Simulation summary

crystal & symmetry & system & measured & functional & remark & atomic volume [Å³/atom] \\
\hline
CoCu5 & Cmmm & external pressure of 5 GPa & - & HSE06 hybrid DFT & doubtful & 11.7 \\
Pb6SSeTe4 & Cm & (100) in-plane biaxial strain of -1% & - & GFN1-xTB (tight binding) & - & 27.8 \\
tetragonal Lu2Ge2O7 & - & - & volume 12.43 Å³/atom (diffraction) & r²SCAN+D3(BJ)-ATM & - & 12.5 \\
CoPd5 & P-6m2 & - & - & r²SCAN+rVV10 & - & 14.3 \\
AgTlMnTe2 & F222 & - & - & GGA-PBEsol & - & 26.7 \\
PtPd2Ni6 & C2/m & - & - & GGA-PBEsol & - & 12.0 \\
Ag8Pb & I4/mmm & - & - & EAM (force field) & - & 18.5 \\
3R-LaCuO2 & - & - & volume 18.10 Å³/atom (diffraction) & PBEsol+D3(BJ)-ATM & - & 17.4 \\
Cs2UO4 & I4/mmm & +2.25% biaxial strain in the (001) plane & - & r²SCAN+D3(BJ) & - & 21.0 \\
ZrScC4 & P6/mmm & - & - & BEEF-vdW & - & 8.9 \\
NiPtAl2 & P4/mmm & - & - & rSCAN & - & 13.2 \\
Pd8Al & I4/mmm & - & - & PET-OMat-S (machine-learned potential) & - & 15.1 \\
BaOsF6 & R-3m & external pressure of 5 GPa & - & SevenNet-l3i5 (machine-learned potential) & - & 14.4 \\
SrCu2O2 & I41/amd & +0.5% biaxial strain in the (110) plane & - & r2SCAN meta-GGA & - & 14.7 \\
Zn6S2Te3Se & P1 & external pressure of 1 GPa & - & r2SCAN meta-GGA & - & 23.9 \\
C4H5Br3O3 & P-1 & external pressure of 6 GPa & - & HSE06+D3 & - & 10.8 \\
In2NP & P3m1 & P3m1 order with 25% unlike pairs & - & GGA-PBEsol & - & 20.0 \\
AgIrCu2Al2 & Fmm2 & - & - & r2SCAN meta-GGA & - & 14.8 \\
Pb3Nb2TiO9 & P-3m1 & - & - & GAM & - & 13.5 \\
Na3ScCl6 & R3 & - & - & HSE06 hybrid DFT & - & 25.2 \\
H4CoNBr3 & P63 & - & - & PET-OMat-S (machine-learned potential) & - & 16.8 \\
YSc2InP & P4/mmm & - & - & GGA-PBEsol & - & 24.4 \\
YSH & P-6m2 & - & - & r2SCAN meta-GGA & - & 15.2 \\
MoRh4Cu & I422 & - & - & r2SCAN meta-GGA & - & 14.4 \\
WMoO5 & Pmma & - & - & r2SCAN meta-GGA & - & 12.0 \\
WIr3 & Pm-3m & - & WIr3 (P63/mmc): volume 14.35 Å³/atom (diffraction) & GGA-PBEsol & - & 14.3 \\
VPt3Zn2 & P4/mmm & +1.6% biaxial strain in the (001) plane & - & r2SCAN meta-GGA & - & 14.4 \\
VMnGaC & P-3m1 & - & - & MACE-MPA-0 (machine-learned potential) & - & 11.5 \\
ordered Sr0.25Ca1.75Ni & P1 & - & - & GGA-PBEsol & - & 28.4 \\
AgHgPS4 & I-4 & - & - & AM05 & - & 24.1 \\
AgYPo2 & Imma & - & - & GGA-PBEsol & - & 29.7 \\
NiAgCu6 & P2/m & external pressure of 7.5 GPa & - & HSE06 hybrid DFT & - & 11.9 \\